| crystal | symmetry | case | method | remark | result | experimental value |
|---|---|---|---|---|---|---|
| monoclinic hafnia (001) | - | 5.3 Å film | DFT (PBE) | - | average nearest-neighbor distance 1.984 Å; geometric slab thickness excluding atomic radii 4.480 Å; minimum distance between any two atoms 1.973 Å | - |
| strontium disilicide | - | (001) surface slab, about 8 Å thick | HSE06 hybrid DFT | - | E_vac − E_F 3.7 eV | - |
| monoclinic NaOH | P21/m | (010) surface, 6.8 Å film | HSE06@PBE | - | CBM depth below vacuum 1.3 eV | - |
| trigonal ditungsten carbide | P-31m | neutral tungsten-site vacancy, 27-atom cell | r2SCAN meta-GGA | - | average outward displacement of the defect's nearest neighbors -0.054 Å; max. displacement of host atoms 0.120 Å | - |
| spinel zinc thioaluminate | - | - | DFT (PBEsol) | - | average electronic part of the relative permittivity 6.525; orientationally averaged refractive index in the long-wavelength limit 2.554; refractive index difference n_e − n_o 0.000 | - |
| Bi2Sb4Se3Te6 | C2/m | sheet, 2 layers | PBE+D3(BJ) | - | E_vac − E_VBM 4.9 eV | - |
| NbSe2 | P63/mmc | sheet, 2 layers | r2SCAN meta-GGA | doubtful | E_vac − E_F 5.7 eV | - |
| WSSe | Cm | sheet, 2 layers | HSE06@PBE | - | calculated energy gap 1.8 eV | WSSe (P3m1): optical gap 1.9 eV (film, 1 layer, 0 K, photoluminescence) |
| orthorhombic Ni3 Sn1 | Pmmn | - | DFT (PBEsol) | - | volume per atom 12 Å³/atom | Ni3 Sn1 (Fm-3m): volume 13.37 Å³/atom (diffraction) |
| NbMo | Cmmm | neutral Nb-on-Mo antisite, under -1.5% of biaxial strain in the (100) plane, 32-atom cell | DFT (PBE) | - | mean density of states in a window of roughly ±0.4 eV centred on E_F 0.673 states/eV per atom | - |
| orthorhombic Ag5 Mg2 | Immm | - | DFT (PBEsol) | - | a-axis length 2.996 Å; lattice parameter b 4.012 Å; c-axis lattice parameter 20.28 Å | - |
| trigonal Al1 Ga2 In1 O6 | P-3m1 | - | MACE-MPA-0 (machine-learned potential) | - | volume per atom 11 Å³/atom | - |